compound  space group  system  method  remark  volume [Å³/atom]  measured
SnZnO3  #13  -1% (001) biaxial strain  MACE-MPA-0+D3(BJ) (machine-learned potential)  -  11.2  -
Al2InP3  #156  -3.6% (0001) biaxial strain  PET-OMAD-S (machine-learned potential)  -  20.9  -
HfO2  P42/nmc  -3% biaxial strain in the (001) plane  MACE-MPA-0 (machine-learned potential)  -  10.7  unstrained HfO2 (P21/c): volume 11.53 Å³/atom (diffraction)
ordered W0.25Mo0.75  #10  -  AM05  -  15.4  -
NbTaCN  #156  +1.2% (0001) biaxial strain  DFT (PBE)  -  13.8  -
ZrSn2S6  P-3m1  at 3 GPa  rev-vdW-DF2  -  21.1  -
MgGeO3  #12  -  MACE-MPA-0 (machine-learned potential)  -  11.3  MgGeO3 (C2/c): volume 10.88 Å³/atom (293 K, diffraction)
TiSnS4  P2/m  -  vdW-DF  -  23.7  -
ordered In0.25Ga0.75Se0.75S0.25  #156  +2.4% (0001) biaxial strain  SevenNet-l3i5+D3(BJ) (machine-learned potential)  -  25.8  -
HgMnNi2  #225  -  PET-OMat-S (machine-learned potential)  -  14.0  -
YGaAlN3  Cm  +3% uniaxial strain along [100]  DFT (PBE)  -  13.2  -
PtPdSi2  #26  -  DFT (PBE)  -  15.2  -
Ga2MgSiO6  #187  at 3 gigapascals  DFT (PBE)  -  10.2  -
ordered Ta0.5Nb0.5InSe2  #187  at 1.5 gigapascals  MACE-MPA-0 (machine-learned potential)  -  23.6  -
Al2O3  R3m  +1.2% uniaxial strain along [0001]  PBE+D4  -  9.2  unstrained Al2O3 (R-3c): volume 8.47 Å³/atom (diffraction)
Ti3Cu2TeP6O24  #146  -3% (0001) biaxial strain  PET-MAD-S 1.6+D3(BJ) (machine-learned potential)  -  12.2  -
NbMo3Si3Ge  Pm  -  DFT (PBEsol)  -  15.1  -
ZrGe2SiO8  #5  -  DFT (PBEsol)  -  16.8  -
PdLi  #187  +1.5% (10-10) biaxial strain  PET-OMAD-S (machine-learned potential)  -  13.8  unstrained PdLi (P-6m2): volume 13.85 Å³/atom (diffraction)
Mo2WNbS8  #25  -  GFN1-xTB (tight binding)  doubtful: it relaxed to a cell whose proportions differ from the given one's by over 8%  17.1  -
NiCo2Fe  #139  -  EAM (force field)  -  11.2  -
HfSrO3  #63  -  MACE-MPA-0 (machine-learned potential)  -  13.9  -
Pb5Sn2Si  #156  -  DFT (PBE)  -  38.6  -
TiNbC2  P4/mmm  -  DFT (PBEsol)  -  10.5  -